Calculated properties

SevenNet-0+D3(BJ) (machine-learned potential) run on GaN6Sc4Y (Cm) finished: bulk modulus = 210 GPa
SCAN run on InGaSe2, sheet, +1.6% uniaxial strain in its plane, at right angles to a shortest lattice vector (remark: doubtful) finished: ionization potential = 6.05 eV
PBE run on AlAsGaSb (R3m) finished: elastic constant C44 = 28.82 GPa, Poisson's ratio (Hill average) = 0.250, Vickers hardness (empirical estimate) = 4.733 GPa, longitudinal speed of sound in a polycrystal = 4.567 km/s, transverse speed of sound in a polycrystal = 2.638 km/s, elastic Debye temperature = 290.5 K
PBE run on Ge2NiPd (Pmn2_1), uniaxial [001] strain of -1% finished: density of states within about 0.2 eV of the Fermi level = 0.322 states/eV per atom, energy relative to the unstrained cell = 0.445 meV/atom, uniaxial stress, positive in tension = -0.981 GPa
PBEsol run on cobalt blue (CoAl2O4) (remark: not the ground state) finished: largest spin moment on one atom = 2.329 μB [measured: ordered moment 2.4 μB (spinel, powder, for Co, 1.6 K, zero-field 59Co NMR with measured hyperfine coupling)]
PET-OMAD-S (machine-learned potential) run on As2Ga3P (I-4m2) finished: energy of formation = -0.34 eV per atom
PBEsol run on Mn3PtF8 (P-42m) finished: volume = 12.1 Å³ per atom
r2SCAN run on Al2InLa2Sb (Imm2), biaxial ε∥ = -2%, (001) plane finished: volume = 26.4 Å³ per atom
PBEsol run on Bi3Ga2In (P3m1) finished: lattice constant a = 4.560 Å, lattice constant c = 11.25 Å, density = 7.221 g/cm³, mean distance to the nearest neighbour = 2.768 Å, shortest distance from Bi to its first shell of neighbours = 2.738 Å, longest distance from Bi to its first shell of neighbours = 2.901 Å
AM05 run on ordered W0.5Mo0.5O3 (Fm-3m) (remark: doubtful: it includes the strain energy of another functional's geometry) finished: energy of formation = -2.00 eV per atom
PBE run on N2Sr2Zn (I4/mmm) (remark: without LO-TO splitting) finished: top optical phonon = 635 cm⁻¹
PBEsol run on ordered Mo0.5W0.5S2 (P-6m2) finished: computed band gap = 0.77 eV [measured: Mo0.5W0.5S2 (alloy, P63/mmc): band gap 1.4 eV (photoluminescence at ambient conditions)]